Calculations on MnNiAsBr (P3m1) (under 12 GPa) with PBEsol yield a net magnetization of 0.7 μB per atom.

Calculations on Rh2CoPtAl4 (P4/mmm) with WC yield a net magnetization of 0.1 μB per atom.

With PBEsol, we obtain for CuNiAuZn (F-43m) (using the PdNiAuZn cell parameters) a net magnetization of 0.0 μB per atom.

Calculations on LiBa2V2Ge (Fddd) with PBE yield a net magnetization of 0.0 μB per atom.

Calculations on FePS3 (C2/m) (biaxially strained by +0.75% in the (001) plane) with HSEsol yield a net magnetization of 0.8 μB per atom.

With PBE, we obtain for Ta3NiAl2C (Fd-3m) a net magnetization of 0.0 μB per atom.

Calculations on MnSi (P63/mmc) (NiAs-type input structure) with LDA yield a net magnetization of 0.0 μB per atom. Experiment gives MnSi (cubic B20, P213) a saturation moment per atom of 0.2 μB (single crystal, SQUID magnetometry).

Calculations on Fe3Ni3C2 (C2) with revPBE yield a net magnetization of 0.8 μB per atom.

With PBEsol, we obtain for Mn3FeSi4 (R3) (under +1.5% shear between [1-100] and [11-20]) a net magnetization of 0.3 μB per atom.

Calculations on ZrMoMn2Ru4 (R-3m) (ε_biax = +1.5% in the (0001) plane, all other strains zero) with PBEsol yield a net magnetization of 1.0 μB per atom.

With SCAN, we obtain for NbV3O8 (Cmmm) (under +6.75% shear between [001] and [100]) a net magnetization of 0.3 μB per atom.

Calculations on La3FeAl2O9 (P4/mmm) (under 12 GPa) with LDA (remark: doubtful: the k-mesh, or the interpolation on it, may be too coarse) yield a net magnetization of 0.2 μB per atom.